DFT results

At the HSE06@PBE level, rhombohedral In6WO12 [R-3, #148] (-1.5% (0001) biaxial strain) shows a calculated energy band gap of 3.79 eV.
According to r²SCAN, ThAu [Cmcm] (+0.5% biaxial strain in the (001) plane) has a largest Au–ligand distance in the first coordination shell of 3.299 angstrom and an εzz (z normal to the (001) plane) of -0.589 %.
At the PBEsol level, monoclinic In2Ga3Al3N8 [Pm, #6] shows a conduction-band effective mass of 0.18 m₀.
Measurements on unstrained SiC (3C, F-43m) find a band gap of 2.39 eV. According to GW (G0W0@PBE), 3C-SiC [F-43m] (-3% biaxial strain in the (001) plane, other dimensions held) has a calculated energy band gap of 2.04 eV.
Experimentally, unstrained AlN (P63mc) has a shear modulus of 131 GPa (ceramic, average over several tests, plate impact tests), a Young's modulus of 310 GPa (ceramic, 99.8% pure), a C11 of 410 GPa, a C12 of 148.5 GPa (single crystal, 300 K) and a C13 of 100 GPa. According to LDA, aluminum nitride (AlN) (at the lattice parameters of GaN) has a GH of 120.5 GPa, a modulus of elasticity (Hill average) of 286.9 GPa, a c11 of 336.9 GPa, a c12 of 88.21 GPa and a c13 of 53.82 GPa.
At the MACE-MPA-0+D3(BJ) (machine-learned potential) level, monoclinic ordered AlSe0.875S0.125 [Cm, #8] (remark: without LO-TO splitting) shows a highest-frequency Γ mode without LO–TO splitting of 434 cm^-1.
At the revTPSS level, clausthalite (lead selenide) (-2% (001) biaxial strain) shows an E_strained − E_unstrained of 11.32 meV per atom and a mean in-plane stress (negative in compression) of -3.299 GPa.
According to SevenNet-l3i5 (machine-learned potential), GeSi3O8 [Immm] has a V/N of 8.4 Å³/atom.
At the PBEsol level, tetragonal Al2PbSnO6 [P4/mmm, #123] shows a V/N of 13.6 Å³/atom.
According to revPBE, orthorhombic IrNiGe2 [Pmn2_1, #31] (remark: doubtful) has an electronic DOS in a window of about ±0.2 eV centered on the Fermi energy of 0.191 states/eV per atom.
According to PBE+U, orthorhombic Mg2Ag3VO6 [Fddd, #70] has a net magnetic moment μ of 0.00 μ_B/atom.
According to PBEsol, orthorhombic lithium scandium tetrafluoride (LiScF4) [Cmmm, #65] (1 GPa) has a B0 of 68 GPa.